At the DFT-LDA level, HgB2C8N8 [No. 164] (external pressure of 0.5 GPa) (remark: doubtful) shows an orientationally averaged effective hole mass (harmonic average) of 5.146 m₀. According to PET-OMat-S (machine-learned potential), Ta2Ir5Rh [No. 38] has a ΔE_f of -0.67 eV atom⁻¹. According to hybrid DFT (HSE06), MgAl2TiO6 [No. 164] has a computed energy band gap of 1.23 eV. According to PET-OMat-S (machine-learned potential), Sc4Ag2InAl [R-3m] has a bulk modulus K of 75 GPa. At the MACE-MPA-0 (machine-learned potential) level, MoAu3 [No. 166] shows a ΔE_f of 0.19 eV atom⁻¹. According to PBE0, Mg2Al2Se5 [No. 164] has a computed energy band gap of 2.88 eV. At the DFT (r2SCAN) level, TiNi5 [No. 65] (biaxially strained by -1.5% in the (001) plane) shows a first-shell Ti bond distance (max.) of 2.536 Å and a lattice strain Δd/d_0 of the (001) planes of 1.844 %. According to WC, Sc5InN6 [No. 123] (remark: doubtful: it includes the strain energy of another functional's geometry) has a ΔE_f of -1.71 eV atom⁻¹. According to vdW-DF3-opt1, HfSc3Zn2Al6 [No. 160] has a V/N of 17.0 Å³/atom. According to DFT (PBEsol), La2Ni2O5 [No. 15] has a mean density of states in a window of roughly ±0.4 eV centred on E_F of 0.261 states/eV per atom, a spin polarization ratio near the Fermi energy of -37.17 % and a max. atomic spin moment m_s of 0.940 μ_B. At the DFT (PBEsol) level, Ni3Cd [No. 139] shows a net magnetic moment μ of 0.22 Bohr magnetons per atom. According to PBEsol+DMFT, CoAg8 [No. 139] has a largest screened d-shell local moment in the paramagnetic phase of 1.866 μ_B and a largest instantaneous d-shell magnetic moment of 1.946 μ_B. According to DFT (r2SCAN), Hf3ZrS8 [No. 47] has a V/N of 20.0 Å³/atom. According to MACE-MPA-0 (machine-learned potential), Ni5SnAs2 [Immm] has a Hill shear modulus of 49.75 GPa, an aggregate Young's modulus Y (VRH) of 132.9 GPa, an isotropic Poisson ratio (VRH) of 0.336, a polycrystalline longitudinal sound velocity of 4.893 km/s, a shear sound speed (polycrystalline) of 2.433 km/s and a Debye temperature from elastic constants of 338.2 K. At the DFT (r2SCAN) level, Y10CdAg [No. 139] shows a computed energy band gap of 0.00 eV. According to SG4, BiSbO4 [Cmmm] has a V/N of 14.3 Å³/atom. In experiments on BiSbO4 (C2/c), the volume is 12.86 Å³/atom (293 K, diffraction). At the DFT (r2SCAN) level, AcLaTl2Te3Se [No. 12] (biaxially strained by -0.5% in the (001) plane) shows an orientationally averaged effective hole mass (harmonic average) of 0.314 m₀, a strain energy E_s of 0.301 meV per atom and an avg. in-plane stress (+ = tension) of -0.252 GPa. According to PET-OMat-S (machine-learned potential), Tb3ZrP4 [No. 65] has a V/N of 21.7 Å³/atom. According to PET-OMAD-S (machine-learned potential), SrCaMg2Cu4 [No. 123] (under uniaxial strain of +2% in the [100] direction) has a strain energy E_s of 0.679 meV per atom and a longitudinal stress in uniaxial tension (+) or compression (−) of 0.569 GPa. At the DFT-LDA level, MgSnSe2 [P4/nmm] (remark: doubtful: it includes the strain energy of another functional's geometry) shows a ΔE_f of -0.85 eV atom⁻¹. According to HSEsol+SOC, La2Li2HfZrPt4 [No. 21] has a V/N of 20.3 Å³/atom. According to rVV10, Hf2PtS6 [No. 12] (external pressure of 6 GPa) has a V/N of 19.7 Å³/atom. According to MACE-MPA-0+D3(BJ) (machine-learned potential), In6NP3As2 [No. 6] has a lowest ω_opt(Γ) (< 0 if imaginary) of 44.93 1/cm. At the DFT (PBEsol) level, L21 NbCo2Sn (remark: doubtful: two programs disagree under PBEsol) shows an extinction coefficient at 589 nm of 2.821. At the HISS level, C10H24N2NiO6 [No. 5] (external pressure of 4 GPa) shows a net magnetic moment μ of 0.05 Bohr magnetons per atom. At the DFT (PBEsol) level, TiNbMoAl2 [No. 2] (uniaxial ε_[001] = +2%, ε_⊥ = 0) shows a mean density of states in a window of roughly ±0.2 eV centred on E_F of 0.779 states/eV per atom, a strain energy E_s of 4.241 meV per atom and a longitudinal stress in uniaxial tension (+) or compression (−) of 4.521 GPa. At the hybrid DFT (HSE06) level, CsCdCoH6 [No. 149] (external pressure of 3 GPa) shows a computed minimum direct band gap of 4.186 eV and an orientationally averaged effective hole mass (harmonic average) of 0.699 m₀. At the DFT (r2SCAN) level, VNi7 [No. 225] (biaxially strained by +2% in the (001) plane) (remark: doubtful) shows a mean density of states in a window of roughly ±0.2 eV centred on E_F of 0.939 states/eV per atom, a spin polarization ratio near the Fermi energy of -76.23 % and a max. atomic spin moment m_s of 0.996 μ_B. According to SOGGA11-X, MgBeSnPbAs4 [No. 5] has a computed minimum direct band gap of 2.254 eV. According to DFT (r2SCAN), Lu2Sc6SbAs7 [No. 44] has a V/N of 21.8 Å³/atom. At the DFT-LDA level, Co7Al [No. 225] (biaxially strained by +1.6% in the (001) plane) shows a net magnetic moment μ of 1.17 Bohr magnetons per atom. According to DFT (r2SCAN), Zr2TiC2 [No. 127] has a V/N of 13.1 Å³/atom.